{"formula": "Cr2Pd4AgAu", "sg": "I4/mmm", "xc": "PET-OMat-S (machine-learned potential)", "shear modulus (Hill average) [GPa]": 62.73, "Young's modulus (Hill average) [GPa]": 161.1, "highest zone-centre vibration of the computed cell [cm⁻¹]": 221.1, "energy of mixing from CrPd2Au and CrPd2Ag in the P4/mmm structure [meV/atom]": -2.708, "Poisson's ratio (Hill average)": 0.284, "longitudinal speed of sound in a polycrystal [km/s]": 4.331}
{"formula": "Pt2PdNi6", "sg": "P42/mnm", "case": "(100) surface, 7.7 Å thick layer", "xc": "DFT-PBEsol", "density of states within about 0.2 eV of the Fermi level [states/eV per atom]": 1.618, "spin polarisation near the Fermi level [%]": -71.15, "largest spin moment on one atom [μB]": 0.878}
{"formula": "Cu2SO5", "sg": "C2/m", "xc": "LDA+U", "largest spin moment on one atom [μB]": 0.000, "experiment": "ordered moment = 0.86 μB (monoclinic dolerophanite, for Cu, 1.5 K, neutron powder diffraction)"}
{"formula": "rhombohedral potassium niobate", "xc": "SevenNet-0+D3(BJ) (machine-learned potential)", "formation energy [eV per atom]": -2.54, "experiment": "KNbO3 (orthorhombic perovskite, Amm2): formation enthalpy = -1336 kJ/mol, or -2.769 eV/atom (powder, 298 K, oxide melt solution calorimetry with thermochemical cycle)"}
{"formula": "CeCu2Si2", "sg": "I4/mmm", "xc": "DFT (LDA)", "density of states within about 0.2 eV of the Fermi level [states/eV per atom]": 1.653}
{"formula": "Au2Cu2SnSb", "sg": "I4mm", "case": "(100) surface, 8.3 Å thick layer", "xc": "hybrid DFT (HSE06)", "remark": "doubtful: it includes the strain energy of another functional's geometry", "surface energy [J/m²]": 0.76}
{"formula": "scheelite lutetium orthovanadate", "case": "Bi dopant on a Lu site, 1 out of 8", "xc": "DFT-PBEsol", "substitution energy [eV]": 6.18}
{"formula": "ordered W0.75Mo0.25SSe0.5Te0.5", "sg": "P3m1", "case": "As dopant on a S site (site 4 of 4), 1 out of 16", "xc": "r2SCAN+D3(BJ)-ATM", "remark": "doubtful: it includes the strain energy of another functional's geometry", "substitution energy [eV]": 1.70}
{"formula": "LaYO2", "sg": "R-3m", "xc": "DFT (r2SCAN)", "lattice constant a [Å]": 3.856, "lattice constant c [Å]": 19.51, "density [g/cm³]": 5.152, "mean distance to the nearest neighbour [Å]": 2.248, "shortest distance between two atoms [Å]": 2.173}
{"formula": "Ti6CO2", "sg": "Pnnm", "case": "(001) surface, 8.9 Å thick layer", "xc": "r2SCAN+D3(BJ)-ATM", "remark": "doubtful: it includes the strain energy of another functional's geometry", "surface energy [J/m²]": 2.32}
{"formula": "SbH4I", "sg": "P4/nmm", "xc": "vdW-DF-C09", "calculated band gap [eV]": 3.14}
{"formula": "Sc3NiAl5", "sg": "P31m", "xc": "hybrid DFT (HSE06)", "density of states within about 0.4 eV of the Fermi level [states/eV per atom]": 0.256}
{"formula": "AgCuAu2Sn2", "sg": "Cmme", "case": "(110) surface, 5.3 Å film", "xc": "HISS", "work function [eV]": 4.56}
{"formula": "Cu4Zn2SiGeS4Te4", "sg": "Amm2", "xc": "hybrid DFT (HSE06)", "remark": "doubtful: it includes the strain energy of another functional's geometry", "energy of mixing from Cu2ZnGeS2Te2 and Cu2ZnSiS2Te2 in the Fmm2 structure [meV/atom]": 0.790}
{"formula": "Cu2ZnSiS2Te2", "sg": "Fmm2", "xc": "M06-SX", "mean electron effective mass [electron masses]": 0.28}
{"formula": "ordered Sc0.125Ga0.625Al0.25N", "sg": "Cm", "case": "neutral N monovacancy (site 1 of 8), 32-atom supercell, elemental reference states", "xc": "DFT (r2SCAN)", "formation energy [eV]": 4.77}
{"formula": "Sc2SbS", "sg": "R3m", "case": "neutral S monovacancy, periodic cell with 28 atoms", "xc": "DFT (r2SCAN)", "density of states within about 0.4 eV of the Fermi level [states/eV per atom]": 0.587}
{"formula": "RbSr2O6I", "sg": "R-3", "case": "Te dopant on an I site, 1 out of 4", "xc": "hybrid DFT (HSE06)", "calculated widest gap near the Fermi level [eV]": 3.669, "calculated gap between filled and empty levels [eV]": 0.791, "net spin moment of the cell [μB]": 1, "largest spin moment on one atom [μB]": 0.168}
{"formula": "BiSb3S3Te3", "case": "Ge dopant on a Bi site in a sheet, 1 out of 4", "xc": "DFT (r2SCAN)", "remark": "doubtful: a missing or small moment may come from starting with too little spin, or none", "work function [eV]": 5.40}
{"formula": "Pt5SSe9", "sg": "P3m1", "case": "neutral Se vacancy (site 1 of 9), 45-atom cell", "xc": "DFT (r2SCAN)", "density of states within about 0.4 eV of the Fermi level [states/eV per atom]": 0.227}
{"formula": "YMn2B2", "sg": "I4/mmm", "case": "neutral Mn-on-Y antisite, periodic cell with 25 atoms", "xc": "hybrid DFT (HSE06)", "density of states within about 0.4 eV of the Fermi level [states/eV per atom]": 0.270, "spin polarisation near the Fermi level [%]": -8.36, "net spin moment of the cell [μB]": 29.53, "largest spin moment on one atom [μB]": 4.572}
{"formula": "Ta3WRu2", "sg": "P4/mmm", "xc": "DFT (r2SCAN)", "lattice constant a [Å]": 3.189, "lattice constant c [Å]": 9.498}
{"formula": "Ba3AlO", "sg": "Pm-3m", "xc": "r2SCAN-L", "density of states within about 0.4 eV of the Fermi level [states/eV per atom]": 0.826}
{"formula": "Mg2BrI3", "sg": "Pm", "case": "sheet, 3 layers", "xc": "TASK", "calculated smallest direct gap [eV]": 5.836}